Computed values

Compound, Symmetry, System, Functional, Remark, Largest spin moment on one atom [μB], experiment
Mg3MoN4, C2/m, "neutral N vacancy (site 2 of 3), 48-atom cell", PBEsol, "doubtful: differences from other cells or methods may come from unequal k-meshes, smearings or other settings", 0.378, -
MgCu2-type YbNi2, -, "neutral Yb monovacancy (V_Yb), periodic cell with 24 atoms", PBEsol, -, 0.171, -
La2FeMoCu2Al10, C2, -, WC, doubtful, 0.877, -
Sr2CuSi2O7, P-421m, -, AM05+U, -, 0.781, -
inverse Heusler Fe2CoGe (110) surface, -, t_film = 4.0 Å, r2SCAN+rVV10, -, 3.009, -
Ca6TiO8, Fm-3m, "N atom occupying an O lattice site (N_O) (5-fold site), doped with 12.5% nitrogen", r2SCAN, doubtful: two programs disagree under PBEsol, 0.515, -
MgCoCrS4, Imma, -, LDA, -, 2.942, -
Cs2RbMnO4, Imm2, -, GAM, -, 1.803, -
ilmenite nickel titanium oxide, -, -, r2SCAN, not the ground state, 1.627, "ordered moment 2.2 μB (trigonal, for Ni, 4.2 K)"
Sr2FeNbO6, P21/c, -, r2SCAN, not the ground state, 4.068, -
Ba2MgAs2, Ibam, "C substituting for As, 1 in 12", r2SCAN, "doubtful: differences from other cells or methods may come from unequal k-meshes, smearings or other settings", 0.566, -
α-NiMoO4, C2/m, -, N12, -, 1.480, "ordered moment 1.62 μB (for Ni, 1.5 K, neutron powder diffraction)"
K2CuNiF6, I4/mmm, "Ba atom occupying a K lattice site (Ba_K), site fraction 1/6", r2SCAN, -, 1.739, -
MgV2Cl6, C2/m, -, HSE12, not the ground state, 2.651, -
MoInO4, P21/c, "(001) surface, 3.6 Å film", HSEsol, "doubtful: differences from other cells or methods may come from unequal k-meshes, smearings or other settings", 0.507, -
CoTcCl6, P-31m, "neutral Tc-on-Cl antisite, 24-atom cell", r2SCAN+rVV10, -, 2.559, -